First-principles data

compound, space group, system, functional, result, expt.
CuRb₂SbCl₆, P3̄m1, -, PBEsol, density 3.500 g/cm³; mean distance to the nearest neighbour 2.759 Å; lattice constant a 7.170 Å; lattice constant c 6.063 Å; mean distance from the Sb site to its 6 nearest neighbours 2.635 Å, -
RuWN₂, P3m1, -, PBE, density 12.70 g/cm³; mean distance to the nearest neighbour 2.075 Å; lattice constant a 5.775 Å; lattice constant c 5.669 Å; mean distance from the Ru site to its 6 nearest neighbours 2.209 Å, -
elemental tin, I4/mmm, -, LDA, density 5.549 g/cm³; mean distance to the nearest neighbour 2.784 Å; lattice constant a 7.887 Å; lattice constant c 4.568 Å; mean distance from the Sn site to its 4 nearest neighbours 2.801 Å, "Sn (β, I41/amd): density 7298.4 kg/m³ (288 K)"
SnGeSi₄As₈, Pm, -, PBE, density 4.149 g/cm³; mean distance to the nearest neighbour 2.435 Å; lattice constant a 10.16 Å; lattice constant b 3.811 Å; lattice constant c 10.38 Å; β of the conventional cell 116.0 °, -
GaB2AsSb2, Imm2, -, r2SCAN, density 5.788 g/cm³; mean distance to the nearest neighbour 2.215 Å; lattice constant a 3.805 Å; lattice constant b 11.33 Å; lattice constant c 5.453 Å; mean distance from the B site to its 4 nearest neighbours 2.255 Å, -
FeB-type zirconium monosilicide, -, -, r2SCAN, density 5.609 g/cm³; mean distance to the nearest neighbour 2.601 Å; lattice constant a 7.008 Å; lattice constant b 3.794 Å; lattice constant c 5.314 Å; mean distance from the Zr site to its 7 nearest neighbours 2.789 Å, "density 5.56 g/cm³ (B27 orthorhombic), a = 6.993, b = 3.784, c = 5.3 Å (powder, Debye-Scherrer XRD, on the paper's own axes)"
titanium disulphide, P6₃/mmc, -, PBE+D3(BJ), density 3.385 g/cm³; mean distance to the nearest neighbour 2.428 Å; lattice constant a 3.308 Å; lattice constant c 11.60 Å; shortest distance from Ti to another atom 2.428 Å, "TiS2 (CdI2 type, P-3m1): density 3.242 g/cm³ (single crystal, measured density)"
MoNbSi₄, Cmmm, -, PBE, density 5.871 g/cm³; mean distance to the nearest neighbour 2.662 Å; lattice constant a 4.601 Å; lattice constant b 8.051 Å; lattice constant c 4.600 Å; mean distance from the Nb site to its 10 nearest neighbours 2.667 Å, -
AlGaIn₂S₆, P6̄m2, -, PBEsol, density 4.175 g/cm³; mean distance to the nearest neighbour 2.429 Å; lattice constant a 3.947 Å; lattice constant c 15.29 Å; mean distance from the S site to its first shell of neighbours 2.465 Å, -
ScSbSe2Te, R3m, -, PBE+D3(BJ), density 5.649 g/cm³; mean distance to the nearest neighbour 2.760 Å; lattice constant a 4.010 Å; lattice constant c 28.64 Å; mean distance from the Sc site to its 3 nearest neighbours 2.640 Å, -
NaCl-type sodium iodide, -, -, PBE, density 3.575 g/cm³; mean distance to the nearest neighbour 3.265 Å; lattice constant a 6.531 Å; mean distance from the I site to its 6 nearest neighbours 3.265 Å, "density 3.67 g/cm³ (nominal density), a = 6.47 Å"
Ga7PAs6, R3, -, r2SCAN, density 5.138 g/cm³; mean distance to the nearest neighbour 2.421 Å; lattice constant a 10.54 Å; lattice constant c 9.759 Å; mean distance from the Ga site to its 4 nearest neighbours 2.440 Å, -
Mg4HfSiO8, F-43m, -, r2SCAN, density 4.890 g/cm³; mean distance to the nearest neighbour 1.868 Å; lattice constant a 8.371 Å; mean distance from the Hf site to its 4 nearest neighbours 1.935 Å, -
TaScSbP, P6̄m2, P-6m2 order with 35% unlike pairs, PBEsol, density 8.163 g/cm³; mean distance to the nearest neighbour 2.587 Å; lattice constant a 3.673 Å; lattice constant c 26.37 Å, -
W₂CsN₆, Fd3̄m, -, PBEsol, density 6.435 g/cm³; mean distance to the nearest neighbour 2.129 Å; lattice constant a 10.65 Å; mean distance from the N site to its 2 nearest neighbours 1.968 Å, -
ErYInCd, F-43m, -, PBEsol, density 7.892 g/cm³; mean distance to the nearest neighbour 3.209 Å; lattice constant a 7.410 Å; mean distance from the In site to its 8 nearest neighbours 3.209 Å, -
ordered W₀.₅Mo₀.₅, R3̄m, -, PBE, density 14.20 g/cm³; mean distance to the nearest neighbour 2.725 Å; lattice constant a 2.995 Å; lattice constant c 12.64 Å; shortest distance from W to another atom 2.725 Å, -
Ni3Au, Pm-3m, -, PBEsol, density 12.85 g/cm³; mean distance to the nearest neighbour 2.573 Å; lattice constant a 3.639 Å; mean distance from the Ni site to its 12 nearest neighbours 2.573 Å, -
β-gallium monosulfide, P6₃/mmc, -, PBE+D3(BJ), density 3.885 g/cm³; mean distance to the nearest neighbour 2.355 Å; lattice constant a 3.606 Å; lattice constant c 15.45 Å; shortest distance from Ga to another atom 2.355 Å, "density 3.86 g/cm³ (hexagonal (lamellar)), a = 3.585, c = 15.5 Å (diffraction)"
Al₃Cu₂Ir, Fmm2, -, PBEsol, density 8.039 g/cm³; mean distance to the nearest neighbour 2.458 Å; lattice constant a 4.664 Å; lattice constant b 9.302 Å; lattice constant c 7.621 Å; mean distance from the Ir site to its 13 nearest neighbours 2.767 Å, -
Hf₃S₄Se₂, P3̄m1, -, rVV10, density 6.394 g/cm³; mean distance to the nearest neighbour 2.599 Å; lattice constant a 3.709 Å; lattice constant c 17.91 Å; mean distance from the Hf site to its 6 nearest neighbours 2.615 Å, -
LiPdGa6, P4/mmm, -, PBE, density 5.845 g/cm³; mean distance to the nearest neighbour 2.630 Å; lattice constant a 4.085 Å; lattice constant c 9.054 Å; mean distance from the Li site to its 16 nearest neighbours 3.351 Å, -
ordered Ta₀.₅Nb₀.₅N, Pc, -, PBEsol, density 11.76 g/cm³; mean distance to the nearest neighbour 2.203 Å; lattice constant a 4.083 Å; lattice constant b 4.084 Å; lattice constant c 5.503 Å; β of the conventional cell 111.8 °, -
half-Heusler yttrium platinum bismuth, -, -, PBE, density 10.67 g/cm³; mean distance to the nearest neighbour 2.920 Å; lattice constant a 6.745 Å; mean distance from the Y site to its 4 nearest neighbours 2.920 Å, "a = 6.64 Å (half-Heusler (MgAgAs type), single crystal, X-ray diffraction)"